With PET-OMat-S (machine-learned potential), we obtain for Mg2AsI (space group P3m1) a volume of 27.3 Å³ per atom. Calculations on CdZnSeTe (space group P3m1) with PET-OMat-S (machine-learned potential) yield a volume of 29.8 Å³ per atom. Calculations on GeSi2O6 (space group No. 21) (+2.4% (001) biaxial strain) with rigid-ion Morse (force field) yield a volume of 15.1 Å³ per atom. With PBE, we obtain for L12 Pt3Mn (space group No. 221) a volume of 15.1 Å³ per atom. Experiment gives it a volume of 14.83 Å³/atom (diffraction). With PET-MAD-S 1.6+D3(BJ) (machine-learned potential), we obtain for MgSnGe2N4 (space group No. 8) (+2.4% (001) biaxial strain) a volume of 13.6 Å³ per atom. Calculations on Hf2N2O (space group C2/c) (-3% biaxial strain in the (001) plane) with PBEsol yield a volume of 11.9 Å³ per atom. With PBEsol, we obtain for CFTS (Cu2FeSnS4) (space group No. 42) a volume of 19.0 Å³ per atom. Experiment gives Cu2FeSnS4 (P-42m) a volume of 19.84 Å³/atom (diffraction). Calculations on ordered InP0.5Sb0.5 (space group No. 156) with r²SCAN+D4 yield a volume of 30.0 Å³ per atom.